Computed values

Calculations on Ga5Al2P3Sb4 (R3m) (-3% biaxial strain in the (0001) plane) with r2SCAN yield a lowest optical-branch frequency at the BZ center (negative for an imaginary mode) of 30.47 1/cm.
With r2SCAN+D4, we obtain for Cl2 I1 Rb1 (#194) (remark: doubtful: it includes the strain energy of another functional's geometry) a ΔHf of -1.3 eV per atom. Measurements on Cl2 I1 Rb1 (Pnma) find a formation enthalpy of -491.3 kJ/mol (powder, reaction calorimetry with aqueous silver nitrate).
With MACE-MPA-0 (machine-learned potential), we obtain for Rb2MoOBr5 (I4mm) (remark: doubtful: it relaxed to a cell whose proportions differ from the given one's by over 8%; without LO-TO splitting) a highest Γ-point phonon frequency of 872 1/cm.
With HSEsol, we obtain for Ni1 P1 Si1 (#216) a mean density of states in a window of roughly ±0.2 eV centred on EF of 0.388 states/eV per atom and an average Fermi velocity of 7.874 10⁵ m/s.